Calculated properties

Measurements on unstrained MgO (Fm-3m) find a refractive index of 1.735 (at 589 nm). According to G0W0+BSE, B1 MgO (uniaxial [110] strain of +0.8%) has an index of refraction at 589 nm (excitons included) of 1.774.
At the r²SCANh+SOC level, CuHg₂AlSe₄ in #121 shows a calculated smallest valence-to-conduction band gap at the same k-point of 0.779 eV.
At the PBEsol level, zinc-blende BeS in F-43m (+2% biaxial strain in the (111) plane) shows a cell volume per atom of 14.6 Å³/atom.
At the LAK level, LaAgGa₂ in #166 shows a density of states N(E) averaged over approximately EF ± 0.2 eV of 0.396 states/eV per atom and a Fermi-surface average of vF of 6.238 10⁵ m/s.
According to HSE06, ZnPb₃S₃Se in #160 (constrained to the SnPb₃S₃Se lattice) (remark: doubtful: a control may not isolate what it is meant to, or may not be quite as described) has a calculated bandgap energy of 1.19 eV.
At the HSE06 level, RuNi₂Cu in #187 ((11-20) biaxial strain, ε = +0.5%) shows a density of states N(E) averaged over approximately EF ± 0.2 eV of 0.627 states/eV per atom, a Fermi-surface average of vF of 5.262 10⁵ m/s, an energy relative to the unstrained structure of 0.640 meV atom⁻¹ and a mean in-plane normal stress in the tension-positive convention of 1.729 GPa.
At the PBEsol level, NiRhF6 in R-3 (remark: without LO-TO splitting) shows a maximum zone-center phonon frequency (no LO-TO splitting) of 559 cm⁻¹.
According to PBEsol, Ir₅RhSi₄ in #12 ((001) biaxial strain, ε = +3.6%) has a lowest zone-center optical phonon frequency (negative if imaginary) of 60.50 cm⁻¹.